Compound; Space group; System; Method; Remark; Result; experiment
YInO3; Pnma; -; r²SCAN; without LO-TO splitting; highest Γ-point phonon frequency 630 cm^-1; YInO3 (P63cm): highest zone-centre phonon 611 cm⁻¹ (powder, 295 K, Raman)
Ni3Zn3Si; #166; -; PET-OMat-S (machine-learned potential); -; heat of formation -0.24 eV per atom; -
Sc2FeCuCo4C2; #139; -; HSE; doubtful: the cells may be in different spin or electronic states, so their differences needn't come from the stated change; "density of states N(E) averaged over approximately E_F ± 0.4 eV 0.334 states/eV per atom; ω_max(Γ) of the simulation cell 740.0 cm^-1"; -
dithallium sulfide; #164; on the lattice of Tl2Se; GGA-PBEsol; -; density of states N(E) averaged over approximately E_F ± 0.2 eV 0.027 states/eV per atom; -